Computed values

Task: estimate the DFT-r2SCAN result for tetragonal AlPt4Sc (I4/mmm).
Answer: bulk modulus 212 GPa

Task: estimate the DFT-r2SCAN result for YCo2 (P63/mmc).
Answer: density 7.31 g/cm³, energy above competing phases 54 meV/atom, cohesive energy 4.60 eV/atom and states at Fermi level 0.74 per eV per atom

Task: estimate the DFT-r2SCAN result for MoMnSi (Amm2).
Answer: volume 13 Å³/atom

Q: What does r2SCAN+rVV10 with independent particles and HSE06's gap, where absorption reaches 1 per μm give for double perovskite CuBiCs2Cl6 (gap: HSE06, wavelength: 589, thickness: 500) (remark: by direct transitions alone, 1.10 eV above the indirect gap)?
A: The photon energy at which absorption reaches 1 per μm is 3.19 eV.

Q: What does HSEsol give for tetragonal SnZrBa2O6 (P4/mmm)?
A: The formation energy is -3.0 eV/atom.

Q: What does DFT-PBE give for tetragonal ZrP2S6 (P42/m)?
A: The formation energy is -0.7 eV/atom.

Q: What does r2SCAN+rVV10 give for Fe2CoIr (Fm-3m)?
A: The magnetic moment is 2.3 μB/atom.

Q: What does DFT-r2SCAN give for rhombohedral Ni8Co9Y2 (R-3m)?
A: The formation energy is -0.1 eV/atom.

Task: estimate the DFT-PBE result for trigonal Zn2MnAs2 (P-3m1).
Answer: density 5.96 g/cm³, energy above competing phases 145 meV/atom, cohesive energy 2.44 eV/atom and states at Fermi level 0.14 per eV per atom

Task: estimate the r2SCAN+U result for VMoO3 (R-3).
Answer: computed least direct gap 1.33 eV

Q: What does DFT-PBE give for MgAu2Ga (P63/mmc)?
A: The shear modulus is 34 GPa and the Young's modulus is 90 GPa.

Q: What does DFT-r2SCAN give for rhombohedral AlLiNa2F6 (R-3)?
A: The volume is 10 Å³/atom.
When AlLiNa2F6 (P21/c) is measured, the volume is 10.63 Å³/atom (293 K, diffraction).